Q: What does GFN1-xTB (tight binding) give for Ti3SnC4 (space group P-43m)?
A: The shear modulus (Hill average) is 38.11 GPa, the Young's modulus (Hill average) is 106.7 GPa, the elastic constant C11 is 214.5 GPa, the elastic constant C12 is 159.1 GPa and the elastic constant C44 is 47.19 GPa.

Q: What does GFN1-xTB (tight binding) give for SnW2MoS8 (space group P3m1) (remark: doubtful: it relaxed to a cell whose proportions differ from the given one's by over 8%)?
A: The shear modulus (Hill average) is 26.27 GPa, the Young's modulus (Hill average) is 69.98 GPa, the elastic constant C11 is 193.3 GPa, the elastic constant C12 is 48.20 GPa and the elastic constant C13 is 20.07 GPa.

Q: What does Tersoff (force field) give for SiGe (space group P-3m1)?
A: The shear modulus (Hill average) is 56.35 GPa, the Young's modulus (Hill average) is 138.8 GPa, the elastic constant C11 is 166.4 GPa, the elastic constant C12 is 52.44 GPa, the elastic constant C13 is 39.87 GPa and the elastic constant C33 is 178.8 GPa.

Task: estimate the SevenNet-l3i5 (machine-learned potential) result for K6TaNbO16 (space group C2).
Answer: shear modulus (Hill average) 13.11 GPa, Young's modulus (Hill average) 34.50 GPa, Poisson's ratio (Hill average) 0.315, longitudinal speed of sound in a polycrystal 3.844 km/s, transverse speed of sound in a polycrystal 1.997 km/s and elastic Debye temperature 263.6 K

Q: What does PET-MAD-S 1.6+D3(BJ) (machine-learned potential) give for ordered In0.5Ga0.5S (space group R3m)?
A: The shear modulus (Hill average) is 20.27 GPa, the Young's modulus (Hill average) is 51.22 GPa, the elastic constant C11 is 96.89 GPa, the elastic constant C12 is 31.24 GPa, the elastic constant C13 is 13.14 GPa and the elastic constant C33 is 45.34 GPa.

Task: estimate the r²SCAN result for ordered Sn0.25Si0.75 (space group Cmcm).
Answer: shear modulus (Hill average) 52.94 GPa, Young's modulus (Hill average) 129.6 GPa, Poisson's ratio (Hill average) 0.224, Vickers hardness (empirical estimate) 7.994 GPa and longitudinal speed of sound in a polycrystal 6.430 km/s

Q: What does PET-OMAD-S (machine-learned potential) give for Mg4SSe2Te (space group P3m1)?
A: The shear modulus (Hill average) is 11.35 GPa, the Young's modulus (Hill average) is 31.40 GPa, the elastic constant C11 is 64.54 GPa, the elastic constant C12 is 40.26 GPa, the elastic constant C13 is 32.22 GPa and the elastic constant C33 is 65.73 GPa.

Q: What does r²SCAN give for CdTe?
A: The shear modulus (Hill average) is 14.16 GPa, the Young's modulus (Hill average) is 38.06 GPa, the energy relative to the wurtzite structure is -2.73 meV/atom, the Poisson's ratio (Hill average) is 0.344 and the longitudinal speed of sound in a polycrystal is 3.246 km/s.
Experiment gives CdTe (F-43m) a shear modulus of 14.2 GPa, a Young's modulus of 36.52 GPa (cubic), a Poisson's ratio of 0.41 (zincblende) and a longitudinal speed of sound of 3.4 km/s (zincblende, 300 K).

Task: estimate the PET-OMat-S (machine-learned potential) result for WRuN2 (space group Cc).
Answer: shear modulus (Hill average) 82.27 GPa, Young's modulus (Hill average) 219.1 GPa, Poisson's ratio (Hill average) 0.332, longitudinal speed of sound in a polycrystal 5.164 km/s, transverse speed of sound in a polycrystal 2.592 km/s and elastic Debye temperature 393.9 K

Q: What does GGA-PBE give for GaP (space group R-3m)?
A: The shear modulus (Hill average) is 50.01 GPa, the Young's modulus (Hill average) is 121.0 GPa, the energy relative to the zinc blende structure is 129.3 meV/atom, the Poisson's ratio (Hill average) is 0.210 and the Vickers hardness (empirical estimate) is 7.552 GPa.
Measurements on GaP (F-43m) find a shear modulus of 56 GPa (polycrystal, 298 K), a Young's modulus of 140 GPa, a Poisson's ratio of 0.31 (single crystal) and a Knoop hardness of 9.45 GPa (25 g load, varies by ±1550 MPa with indenter orientation).

Q: What does GGA-PBE give for NbP (space group I41md)?
A: The shear modulus (Hill average) is 106.7 GPa, the Young's modulus (Hill average) is 269.6 GPa, the elastic constant C11 is 332.6 GPa, the elastic constant C12 is 142.5 GPa, the elastic constant C13 is 129.2 GPa and the elastic constant C33 is 257.5 GPa.
In the lab, it shows a C11 of 350 GPa (tetragonal non-centrosymmetric, single crystal, 77 K, ultrasound pulse-echo) and a C33 of 280 GPa (tetragonal, 1.8 K, ultrasound pulse-echo with density).

Task: estimate the SevenNet-0 (machine-learned potential) result for Ga2Al2SnO8 (space group C2/m).
Answer: shear modulus (Hill average) 69.60 GPa, Young's modulus (Hill average) 179.9 GPa, Poisson's ratio (Hill average) 0.292, longitudinal speed of sound in a polycrystal 6.914 km/s, transverse speed of sound in a polycrystal 3.744 km/s and elastic Debye temperature 554.0 K

Task: estimate the SevenNet-l3i5 (machine-learned potential) result for Cd3MgSn2O8 (space group Pm).
Answer: shear modulus (Hill average) 44.66 GPa and Young's modulus (Hill average) 120.7 GPa

Task: estimate the PET-MAD-S 1.6 (machine-learned potential) result for TaTiRe2 (space group P2/m).
Answer: shear modulus (Hill average) 81.88 GPa, Young's modulus (Hill average) 215.6 GPa, Poisson's ratio (Hill average) 0.317, longitudinal speed of sound in a polycrystal 4.378 km/s, transverse speed of sound in a polycrystal 2.268 km/s and elastic Debye temperature 302.0 K

Task: estimate the MACE-MPA-0 (machine-learned potential) result for W3Hf4MoSi8 (space group Pm) (remark: doubtful: it relaxed to a cell whose proportions differ from the given one's by over 8%).
Answer: shear modulus (Hill average) 68.79 GPa, Young's modulus (Hill average) 183.7 GPa, Poisson's ratio (Hill average) 0.336, longitudinal speed of sound in a polycrystal 5.137 km/s, transverse speed of sound in a polycrystal 2.556 km/s and elastic Debye temperature 341.5 K

Q: What does DFT-LDA give for GaAs (space group Pa-3) (at the lattice parameters of InAs) (remark: doubtful: the k-mesh, or the interpolation on it, may be too coarse)?
A: The shear modulus (Hill average) is 23.97 GPa, the Young's modulus (Hill average) is 54.70 GPa, the elastic constant C11 is 53.55 GPa, the elastic constant C12 is 11.35 GPa, the elastic constant C44 is 26.09 GPa and the Poisson's ratio (Hill average) is 0.141.
Measurements on unstrained GaAs (F-43m) find a shear modulus of 48.7 GPa, a Young's modulus of 117 GPa and a Poisson's ratio of 0.244 (isotropic average of measured elastic constants).